First-principles data

At the DFT-LDA level, alpha-TeO2 (space group P4_12_12) shows a calculated band gap of 2.74 eV. As measured, it has an optical gap of 3.5 eV.
At the PET-OMat-S (machine-learned potential) level, rhombohedral Co3 Ir2 Si10 (space group R-3m) shows a lowest optical phonon at the zone centre (negative if imaginary) of 52.01 cm⁻¹.
According to GGA-PBEsol, trigonal ordered TaWSe2.5Te1.5 (space group P3m1) (remark: doubtful: it includes the strain energy of another functional's geometry) has a formation energy of -0.48 eV per atom.
At the GGA-PBEsol level, orthorhombic Co1 Fe3 Mn1 Pd3 (space group Pmm2) shows a magnetic moment of 1.89 μB per atom.
According to GGA-PBEsol, orthorhombic Bi1 Ca3 P1 (space group Pmm2) has a lattice constant a of 4.355 Å, a lattice constant b of 5.410 Å, a lattice constant c of 7.107 Å, a density of 3.572 g/cm³ and a mean distance to the nearest neighbour of 2.882 Å.
According to GGA-PBE, Cl1 Na1 (remark: without LO-TO splitting) has a highest zone-center phonon of 153 cm⁻¹. Experimentally, Cl1 Na1 (Fm-3m) has a highest zone-centre phonon of 164 cm⁻¹ (film, far-infrared transmission).
At the GLLB-SC level, cubic ordered Sn0.5Ge2.5N4 (space group F-43m) (+0.8% uniaxial deformation along [001]) shows an electron effective mass of 0.16 electron masses.
According to GGA-PBEsol, cubic Cu1 S4 V2 (space group Fd-3m) (-3% biaxial strain in (110), no Poisson relaxation) (remark: doubtful) has a spin polarisation near the Fermi level of 6.76 %, a largest spin moment on one atom of 0.878 μB, an energy relative to the unstrained cell of 2.767 meV/atom and a mean in-plane stress, positive in tension of -6.257 GPa.
At the r²SCAN level, GeSn2SiO8 (space group Cmm2) shows an electron effective mass of 0.26 electron masses.
According to MACE-MPA-0 (machine-learned potential), IrCo2Al (space group Immm) (-0.5% uniaxial strain along [100]) has a volume of 12.5 Å³ per atom.
According to r²SCAN+D3(BJ), orthorhombic SiSe2 (space group Ibam) (ε_biax = +1.5% in the (001) plane) has a lowest optical phonon at the zone centre (negative if imaginary) of 46.55 cm⁻¹.
At the r²SCAN level, δ-WN (space group P-6m2) (ε_biax = -0.75% in the (0001) plane) shows a volume of 10.2 Å³ per atom. Experimentally, unstrained WN (P-6m2) has a volume of 10.23 Å³/atom (diffraction).
According to MACE-MPA-0 (machine-learned potential), triclinic Al3 O12 Y5 (space group P-1) has a shear modulus (Hill average) of 84.71 GPa and a Young's modulus (Hill average) of 217.6 GPa.
At the GGA-PBEsol level, tetragonal Mg1 O6 Sr2 W1 (space group P4/mcc) shows a density of 6.393 g/cm³, a mean distance to the nearest neighbour of 2.062 Å, a lattice constant a of 5.578 Å and a lattice constant c of 8.004 Å.
According to GGA-PBEsol, monoclinic ordered PbSe0.5Te0.5 (space group Cm) has a formation energy of -0.45 eV per atom.
At the PBE+D3(BJ) level, tetragonal Ba3 Si2 (space group P4_32_12) shows a lowest optical phonon at the zone centre (negative if imaginary) of 34.48 cm⁻¹.
According to GGA-PBE, tetragonal F1 H1 Hf2 (space group P-4m2) (under 6 GPa pressure) has a volume of 13.6 Å³ per atom.
According to GGA-PBEsol, monoclinic O6 Pb1 Sc2 Zr1 (space group P2_1/c) (at the lattice parameters of CaSc2ZrO6) has a mean distance to the nearest neighbour of 2.041 Å and a mean distance from the Pb site to its 4 nearest neighbours of 2.318 Å.
According to r²SCAN, half-Heusler TiNiSi (at the lattice parameters of VNiSi) has a magnetic moment of 0.00 μB per atom.
According to vdW-DF2, α-SnO (remark: doubtful: it relaxed to a cell whose proportions differ from the given one's by over 8%) has a calculated band gap of 1.29 eV. In experiments on it, the band gap is 0.7 eV (indirect, optical absorption).
At the PBE+D3(BJ) level, tetragonal Ag1 Na1 Se1 (space group P4/nmm) (ε_biax = -1.5% in the (001) plane) shows a volume of 20.5 Å³ per atom.
At the r²SCAN level, monoclinic Mo1 Nb3 Si4 (space group Pm) (remark: doubtful: it includes the strain energy of another functional's geometry) shows a formation energy of -0.48 eV per atom.
According to GGA-PBE, hexagonal As4 Cd1 Ge1 P2 (space group P-6m2) (under 6 GPa pressure) has a volume of 18.4 Å³ per atom.
According to DFT-LDA, rhombohedral ordered CsTlI1.5Cl1.5 (space group R3m) has an electron effective mass of 0.23 electron masses.